[HSE03] LaAuSn (space group P63mc), (11-20) surface, 9.5 Å film: calculated electronic band gap = 0.00 eV
[r2SCAN] TaIr₃ (space group R3̄m, #166), (0001) surface plane, 11.1 Å slab: E_vac − E_F = 5.44 eV
[TASK] Cu₃PS₂Se₂ (space group Pmn2₁, #31), Bi incorporated on the Se sublattice (site 1 of 2), 1/8 substitution: total spin moment per cell = 0.995 μ_B, maximum site-projected spin moment = 0.297 μ_B
[LDA] Cu₄I₃Cl (space group P4̄3m, #215): volume per atom = 24.1 Å³ per atom
[r²SCAN+D3(BJ)] Pt₅PdTe₆S₆ (space group Cm, #8): S–neighbour distance averaged over the 3 closest atoms = 2.484 Å, Te–neighbour distance averaged over the 3 closest atoms = 2.619 Å
[r2SCAN] SrMg4AgZn2 (space group R-3m), Au substituting for Ag, 1 in 4: electronic density of states near the Fermi level (within about 0.4 eV) = 0.392 states/eV per atom
[LDA] AgCdHgBSe₄ (space group I4̄, #82): formation energy per atom = -0.20 eV per atom
[PET-OMAD-S (machine-learned potential)] Nb₄B₇C (space group P6̄m2, #187): θ_D from elastic constants = 813.6 K
[PBEsol] BaSrZrTiO6 (space group F-43m): formation energy per atom = -3.33 eV per atom
[r2SCAN] AlB2-type VB2 (space group P6/mmm): volume per atom = 7.8 Å³ per atom [lab value: volume = 7.82 Å³/atom (diffraction)]
[AM05] Hf₅ZrN₅ (space group C2/m, #12), neutral interstitial O atom, supercell size: 44 atoms, reference: pure elements (remark: doubtful: it includes the strain energy of another functional's geometry): E_form = -4.31 eV
[r²SCAN+SOC] Sr₂Au₂PAs (space group P6̄m2, #187), (112̄0) surface plane, 8.8 Å slab: calculated electronic band gap = 0.68 eV
[PBEsol] LaIrSbO (space group P4/nmm): electronic density of states near the Fermi level (within about 0.2 eV) = 0.335 states/eV per atom, Voigt–Reuss–Hill shear modulus = 51.31 GPa, isotropic Young's modulus in the Voigt–Reuss–Hill (VRH) scheme = 130.7 GPa, C11 = 199.6 GPa, C12 = 84.14 GPa, C13 = 71.02 GPa
[PBEsol+DMFT] Rh₃Ni₄, (001) thin film, approx. thickness: 12 Å, orientation: {100} (parent cubic basis), substitution: Ir for outermost Rh: largest persistent d-electron local moment in the paramagnet = 0.275 μ_B, largest instantaneous d-shell moment m_inst = 1.240 μ_B, quasiparticle mass enhancement factor m*/m_b = 1.534
[GAM] CrSbS₃ (space group Pnma, #62), P incorporated on the S sublattice (next to 2 Cr and 1 Sb), 1/24 substitution (remark: doubtful: it includes the strain energy of another functional's geometry): energy of substitution = 1.89 eV
[BEEF-vdW] Fr₂PdBr₆ (space group Fm3̄m, #225), (111) surface plane, 12.4 Å slab: calculated min. direct gap = 1.067 eV
[AM05] ZrMo₂SiC₄ (space group P3m1, #156), (112̄0) surface plane, 8.5 Å slab (remark: doubtful: it includes the strain energy of another functional's geometry): γ_surf = 2.19 J/m^2
[PBEsol+DMFT] Sc2TiNi3 (space group P63/mmc): largest persistent d-electron local moment in the paramagnet = 0.184 μ_B, largest instantaneous d-shell moment m_inst = 1.660 μ_B, quasiparticle mass enhancement factor m*/m_b = 1.175
[HSE06] Ni₇Sn₈ (space group P2/m, #10), neutral Sn interstitial, 30-atom host supercell, Ni-rich regime (remark: doubtful: it includes the strain energy of another functional's geometry): E_form = 2.50 eV
[LDA] Mn₂FeCo (space group Pmm2, #25), Cu incorporated on the Fe sublattice, 1/8 substitution: electronic density of states near the Fermi level (within about 0.4 eV) = 1.213 states/eV per atom
[HSE06] MnAu2Sn6 (space group Immm): calculated electronic band gap = 0.00 eV
[HSE06] Ti₆Rh₇Al₁₆ (space group Fm3̄m, #225), Pt incorporated on the Rh sublattice (site 1 of 2), 1/7 substitution: electronic density of states near the Fermi level (within about 0.4 eV) = 0.359 states/eV per atom
[SOGGA] Sc8Ta (space group I4/mmm), (001) surface, 9.0 Å film: E_vac − E_F = 3.15 eV
[r2SCAN] TiTaAl₄ (space group Cmcm, #63), (010) surface plane, 18.2 Å slab: γ_surf = 1.88 J/m^2
[MACE-MPA-0 (machine-learned potential)] Ba2SiGeN4 (space group I-4): volume per atom = 15.4 Å³ per atom
[mBEEF] Zr₆C₅ (space group C2/m, #12), neutral interstitial B atom, 33-atom host supercell: electronic density of states near the Fermi level (within about 0.4 eV) = 0.241 states/eV per atom
[PBEsol] BaSn₂Te₃ (space group Pmc2₁, #26), (110) surface plane, 4.1 Å slab: γ_surf = 0.29 J/m^2
[N12] MnPt₄Fe₂Co₃ (space group P2/m, #10) (remark: doubtful: it includes the strain energy of another functional's geometry): formation energy per atom = -0.06 eV per atom
[SevenNet-0 (machine-learned potential)] TaRh (space group Pmma): volume per atom = 16.1 Å³ per atom
[HSE06] Ag₂Cu₃F₈ (space group C2/m, #12), (110) surface plane, 10.2 Å slab: E_vac − E_CBM = 4.19 eV
[PBEsol] La₄PtSeS₂ (space group P2/m, #10), P incorporated on the Se sublattice, 1/4 substitution: electronic density of states near the Fermi level (within about 0.4 eV) = 0.641 states/eV per atom
[r2SCAN] Ba₄Ag₃Ga (space group Pmm2, #25): unit cell dimension a = 4.756 Å, b = 4.949 Å, c = 12.30 Å